Computed values

wurtzite gallium mononitride, +3% biaxial strain in the (10-10) plane, other dimensions held by HSE06 hybrid DFT → computed electronic band gap 2.66 eV; vs experiment: unstrained GaN (P63mc): band gap = 3.34 eV
orthorhombic TiNb₂TaC₄ (space group Pmmm, no. 47) by HSE06 hybrid DFT → computed electronic band gap 0.00 eV